crystal & space group & experimental value & method & remark & ΔE$_{f}$ [eV/atom] \\
\hline
In$_{2}$AlGaN$_{3}$As & Pm & - & DFT-PBEsol & - & -0.21 \\
SrMoO3 & C2/m & SrMoO3 (Pm-3m): formation enthalpy = -295.6 kcal/mol (298 K) & TPSS & doubtful: it includes the strain energy of another functional's geometry & -2.43 \\
MoPtNi$_{2}$ intermetallic & I4/mmm & - & RPA@r²SCAN & - & -0.12 \\
ordered SrZn$_{0.5}$Cd$_{1.5}$AlSi & C2 & - & DFT (LDA) & doubtful: it includes the strain energy of another functional's geometry & -0.29 \\
Rb3I2ClF6 & C2/m & - & DFT-PBEsol & - & -1.87 \\
Mg6ZnGa & I4/mmm & - & vdW-DF-cx & doubtful: it includes the strain energy of another functional's geometry & -0.04 \\
ScBiS (scandium bismuth sulfide) & P4/nmm & - & DFT (r2SCAN) & - & -1.06 \\
MgIr$_{2}$Sn$_{2}$ intermetallic & P$\bar{3}$m1 & - & PET-OMat-S (machine-learned potential) & - & -0.31 \\
AlClIBr & P1 & - & DFT (LDA) & doubtful: it includes the strain energy of another functional's geometry & -1.39 \\
Sn$_{5}$Ge$_{4}$Si$_{3}$ & P3m1 & - & PET-OMat-S (machine-learned potential) & - & 0.13 \\
NiCu$_{3}$Ag$_{2}$ intermetallic & P$\bar{3}$m1 & - & vdW-DF-cx & - & 0.15 \\
LiHgI$_{3}$ (lithium mercury iodide) & C2/m & - & DFT (r2SCAN) & - & -0.89 \\
LiCa2Mg3Au6 & Cmmm & - & hybrid DFT (HSE06) & - & -0.59 \\
Al$_{4}$B$_{2}$As$_{3}$Sb$_{3}$ & P3m1 & - & PET-OMat-S (machine-learned potential) & - & 0.16 \\
Hf3TiCN3 & Pmmm & - & DFT (r2SCAN) & - & -1.72 \\
PdSn2 & Pnnm & PdSn2 (I41/acd): formation enthalpy = -150 kJ/mol (at 300 K, by direct drop calorimetry) & r²SCAN+rVV10 & - & -0.35 \\
InGeTe$_{3}$ & R$\bar{3}$ & - & r²SCAN+rVV10 & doubtful: it includes the strain energy of another functional's geometry & -0.26 \\
Li$_{3}$PO$_{4}$ & I$\bar{4}$2m & Li3PO4 (phase not stated): formation enthalpy = -2095.8 kJ/mol, or -2.7152 eV/atom (298.15 K) & r²SCAN+D3(BJ) & doubtful: it includes the strain energy of another functional's geometry & -2.62 \\
InGa$_{3}$AsBi$_{3}$ & R3m & - & PET-OMAD-S (machine-learned potential) & - & 0.03 \\
Cs2RbIr3S6 & Cm & - & DFT (LDA) & - & -0.95 \\
Au5AgAl & P4/mmm & - & hybrid DFT (HSE06) & doubtful: it includes the strain energy of another functional's geometry & -0.14 \\
Ta$_{2}$VN$_{3}$ (tantalum vanadium nitride) & Ima2 & - & revTPSS & doubtful: it includes the strain energy of another functional's geometry & -1.10 \\
Sr2Sn4Sb3As & Cm & - & DFT-PBEsol & - & -0.47 \\
PbCaC$_{4}$N$_{4}$S$_{4}$ & C2 & - & DFT-PBEsol & - & -0.15 \\
Ba4SiGeS4Se4 & Pm & - & vdW-DF-cx & doubtful: it includes the strain energy of another functional's geometry & -1.60 \\
Ru$_{2}$PtGa$_{4}$ intermetallic & I4/mmm & - & AM05 & - & -0.38 \\
BaZrF$_{6}$ (barium zirconium fluoride) & Fm$\bar{3}$m & - & DFT-PBEsol & - & -3.83 \\
Cu5Ag & F-43m & - & DFT (LDA) & - & 0.13 \\
TiNi$_{2}$Pb intermetallic & Fm$\bar{3}$m & - & MACE-MPA-0 (machine-learned potential) & - & -0.10 \\
KNa2Hg3SbP & R3m & - & DFT-PBEsol & - & -0.08 \\
Ga4AlSb2As3 & R3m & - & PET-OMat-S (machine-learned potential) & - & -0.23 \\
BaTaN$_{2}$ (barium tantalum nitride) & R$\bar{3}$m & - & optB88-vdW & - & -1.15 \\